According to DFT-PBEsol, InGa₅P₃As₃ in P3m1 (at p = 4.5 GPa) has an average electron effective mass of 0.06 m0. According to r2SCAN+rVV10, TiAsCl in P3m1 (+2% biaxial strain in the (0001) plane) has a calculated band gap of 1.14 eV. According to rVV10, Li₅TaO₅ in C2/m (uniaxial [100] strain of +1.5%) has an average volume per atom of 10.1 Å3/atom. According to WC, CoAg in R3̄m (ferromagnetic) has a net spin moment of 0.87 μB/atom. According to DFT-PBEsol, MgZnSn₂O₆ in R3 (with the lattice vectors of CdZnSn₂O₆) has a mean distance to the closest neighbouring atom of 2.071 Å and a ⟨d⟩ from the Mg site to its 6 NNs of 2.189 Å. According to DFT-PBE, Sr2PbSnO6 in P4/mmm (remark: doubtful: it includes the strain energy of another functional's geometry) has an enthalpy of formation of -1.76 eV atom⁻¹. According to HSE06@PBE, HfSi₂O₆ in C222 (shear strain of +4.5% between the [001] and [100] directions) has a calculated band gap of 6.60 eV. At the PBE+D3(BJ) level, InGa₃Se₄ in P3m1 (-0.5% biaxial strain parallel to (0001)) shows an average electron effective mass of 0.10 m0. At the WC level, a freestanding sheet of PbBi₂Se₄ (+2% in-plane uniaxial strain perpendicular to the shortest lattice vector) shows an electron affinity χ of 5.21 eV. When FeSn2 (tetragonal, I4/mcm) is measured, the ordered moment is 1.6 μB (for Fe, neutron diffraction). At the PW91 level, FeSn2 in Fmmm shows a density of states within about 0.4 eV of the Fermi energy of 0.537 states/eV per atom and a largest local magnetic moment (spin contribution) of 2.046 μB. According to GFN1-xTB (tight binding), Cu₂BrI in Pmc2₁ has a frequency of the lowest Γ-point optical mode (negative values denote imaginary frequencies) of 39.43 cm-1. In experiments on HfB2 (P6/mmm), the volume is 9.90 Å³/atom (diffraction). According to DFT-PBEsol, hexagonal HfB₂ has an average volume per atom of 9.8 Å3/atom. According to DFT-PBE, Ba₃SnTi₂O₉ in P4/mmm (uniaxial [001] strain of -0.8%) has an average electron effective mass of 0.67 m0. According to DFT-PBEsol, SnGe3 in R3m (-1% biaxial strain in the (0001) plane) has an E(ε) − E(0) of 2.344 meV/atom and a mean in-plane stress (negative in compression) of -1.386 GPa. According to DFT-r2SCAN, Ba2SnTiO6 in Pmm2 (remark: doubtful: it includes the strain energy of another functional's geometry) has an enthalpy of formation of -2.94 eV atom⁻¹. According to PET-OMat-S (machine-learned potential), gamma-Nb₄N₃ (-1.5% biaxial strain parallel to (110)) has an E(ε) − E(0) of 7.430 meV/atom and a mean in-plane stress (negative in compression) of -6.521 GPa. According to DFT-PBEsol, InAlGa₂As₂Bi₂ in Pm (shear strain of +2.4% between the [001] and [010] directions) has a mean distance to the closest neighbouring atom of 2.552 Å, a shortest Al–neighbor distance in the first coordination shell of 2.474 Å and a longest center-to-vertex distance in the Al coordination polyhedron of 2.735 Å. According to PET-OMat-S (machine-learned potential), ScBi₂AlO₆ in R3 has a frequency of the lowest Γ-point optical mode (negative values denote imaginary frequencies) of 79.27 cm-1. According to PW91, SrBiNO2 in I4/mcm (remark: doubtful) has a density of states within about 0.4 eV of the Fermi energy of 0.339 states/eV per atom. At the GFN1-xTB (tight binding) level, TiSe₂ in P4₂/nmc (remark: doubtful: it relaxed to a cell whose proportions differ from the given one's by over 8%) shows a density of states within about 0.2 eV of the Fermi energy of 3.378 states/eV per atom. Experiment gives unstrained BaMnO3 (P63/mmc) a volume of 13.54 Å³/atom (diffraction). According to DFT-PBEsol, 2H-BaMnO₃ in P6₃/mmc (-1.5% biaxial strain parallel to (0001)) has an average volume per atom of 13.2 Å3/atom. At the DFT-r2SCAN level, InGaAlP₃ in P6₃mc shows a polycrystalline transverse sound velocity of 3.432 km s⁻¹ and a Θ_D (elastic) of 404.8 K. According to r2SCAN+D4, In₄Se₃S in P3m1 has an average electron effective mass of 0.14 m0. According to DFT-r2SCAN, MgPb in Pmma (-1.5% biaxial strain parallel to (001)) (remark: without LO-TO splitting) has a highest Γ-point phonon frequency of 177 cm-1. At the DFT-PBEsol level, NbTi3C4 in Pmmm shows a cell length a of 3.071 Å, a cell length b of 4.336 Å, a unit-cell edge length c of 6.132 Å, a density of 5.786 g cm⁻³, a mean distance to the closest neighbouring atom of 2.157 Å and a shortest Ti–neighbor distance in the first coordination shell of 2.152 Å. At the DFT-r2SCAN level, ScGe₂SbTe₅ in P3m1 shows an average electron effective mass of 0.21 m0. According to DFT (LDA), a freestanding sheet of Ge₂SSe has an ionisation energy of 4.62 eV. According to BLYP, HfZrN₂ in P4/mmm (uniaxial [110] strain of -0.5%) has an average volume per atom of 12.4 Å3/atom. Experiment gives unstrained ScCuO2 (P63/mmc) a = 3.219, c = 11.404 Å (300 K, diffraction). According to DFT-PBE, hexagonal delafossite ScCuO₂ (+1.6% biaxial strain parallel to (0001)) has a cell length a of 3.301 Å, a unit-cell edge length c of 11.37 Å, a density of 4.350 g cm⁻³, a mean distance to the closest neighbouring atom of 1.919 Å, a shortest Sc–neighbor distance in the first coordination shell of 2.152 Å and a longest center-to-vertex distance in the Sc coordination polyhedron of 2.152 Å. At the PW91 level, TiZn in R3̄m (remark: doubtful: it includes the strain energy of another functional's geometry) shows a ΔE relative to the CsCl-type structure of 151.4 meV/atom. At the TPSS level, TiSO₅ in Pnma shows a calculated band gap of 2.17 eV. At the LAK level, Cd₅Zn₃Se₈ in Cm (remark: doubtful: it includes the strain energy of another functional's geometry) shows an enthalpy of formation of -0.85 eV atom⁻¹.